formula  space group  case  method  remark  result  experimental value
ordered Cu2Te2.5Se0.5  Pmmn, No. 59  -  DFT-r2SCAN  -  shear modulus 14 GPa; Young's modulus 38 GPa  -
Zr3N  Cmcm, No. 63  -  DFT-r2SCAN  -  volume 18.8 Å³ per atom  -
SrIr2P2  P3_221, No. 154  -  DFT-r2SCAN  -  energy of formation -1.04 eV per atom  -
Rh3Ge4  Pnma, No. 62  -  DFT-r2SCAN  -  bulk modulus 162 GPa  -
Bi2Ga4O9  P2_12_12, No. 18  -  DFT-r2SCAN  -  bulk modulus 102 GPa  Bi2Ga4O9 (Pbam): bulk modulus 102 GPa (synchrotron powder XRD in diamond anvil cell)
LaCr4N4  I4/m, No. 87  neutral N vacancy, N-rich  r2SCAN+rVV10  -  defect formation energy 2.49 eV  -
Pb15CrTe16  Im-3m, No. 229  -  DFT-HSE06  -  volume 34.0 Å³ per atom  -
CuIn2PSe2  I-4m2  -  DFT-HSE06  -  energy of formation -0.51 eV per atom  -
La2Pt3Si  Pmc2_1, No. 26  -  DFT-r2SCAN  -  shear modulus 29 GPa; Young's modulus 80 GPa  -
Ba5In2O2  C2/m, No. 12  (010)-oriented surface  r2SCAN+rVV10  -  surface energy 0.46 J/m²  -
Rb2InGe4As7  Cm, No. 8  (40-1)-oriented surface  DFT-r2SCAN  -  surface energy 0.34 J/m²  -
RbB3O5  P212121  -  DFT-HSE06  -  theoretical band gap 7.21 eV  -
bismuthyl nitrate  Aem2, No. 39  -  DD-r2SCANH with spin-orbit coupling  -  theoretical band gap 4.72 eV  -
Mg3PON3  Pmn2_1, No. 31  -  derived from HSE06, and from the study of self-trapping (r2SCAN+rVV10, with the carrier's self-interaction removed), with any spin-orbit correction  -  theoretical band gap, with any spin-orbit shift, less the depth of the self-trapped hole's level 3.55 eV  -
LiMoN2  R3m, No. 160  -  DFT-r2SCAN  -  shear modulus 80 GPa; Young's modulus 208 GPa  -
ErNiAl4  Cmcm, No. 63  -  DFT-r2SCAN  -  bulk modulus 103 GPa  -
Co5Os11  P4/mmm, No. 123  -  DFT-r2SCAN  the magnetic order is undecided  net moment 0.00 μB per atom  -
Tl2MnGeTe4  I-42m, No. 121  -  DFT-r2SCAN  -  volume 32.2 Å³ per atom  volume 30.70 Å³/atom (175 K, diffraction)
Ag8Hg8MnSb7Se16  P1, No. 1  -  r2SCAN+rVV10  -  energy of formation -0.13 eV per atom  -
lanthanum calcium borate  C2, No. 5  -  DFT-r2SCAN  -  shear modulus 59 GPa; Young's modulus 152 GPa  -
Ta4NiAl  P4/nbm, No. 125  (310)-oriented surface, no spin  DFT-r2SCAN  -  work function 4.30 eV  -
CrVMoO7  P-1, No. 2  ion: Cu, by: interstitial, directions: 1  a learned potential (on structures that it relaxed and DFT didn't)  -  migration barrier for interstitial Cu along the easiest path, by a learned potential 1.26 eV  -
ScHfN2  R-3m, No. 166  (10-14)-oriented surface  PET-MAD, on structures that it relaxed and DFT didn't  on (10−14), next to Hf and N  barrier to splitting gaseous H2 by a learned potential, which relaxed the structures 0.74 eV; barrier to splitting adsorbed H2 by a learned potential, which relaxed the structures 0.81 eV; transition-state energy for splitting H2 by a learned potential, which relaxed the structures 0.74 eV; energy of H2's fragments side by side by a learned potential, which relaxed the structures 0.57 eV  -
B2 NiGa  -  (111)-oriented surface, no spin  DFT-PBEsol  -  surface energy 1.52 J/m²  -
fcc calcium  Fm-3m, No. 225  no spin  DFT-r2SCAN  -  volume 43.1 Å³ per atom  Ca (Fm-3m): volume 43.63 Å³/atom (299 K, diffraction)
Nb6PdPt  Pm-3, No. 200  (100)-oriented surface  DFT-r2SCAN  -  surface energy 2.49 J/m²  -
ScZrN2  P4/mmm, No. 123  -  DFT-PBEsol  -  energy of formation -2.05 eV per atom  -
Cu4MnSe4  I-42m, No. 121  -  r2SCAN+rVV10  -  energy of formation -0.33 eV per atom  -
LaMg5Zn2  Immm, No. 71  (121)-oriented surface  DFT-r2SCAN  -  work function 3.68 eV  -
MoGe63  P-43m  -  DFT-r2SCAN  -  shear modulus 52 GPa; Young's modulus 126 GPa  -
Sr7In3O2  I4/mmm, No. 139  -  DFT-r2SCAN  -  net moment 0.00 μB per atom  -
Y3Tl  P6_3/mmc, No. 194  -  DFT-r2SCAN  -  energy of formation -0.26 eV per atom  -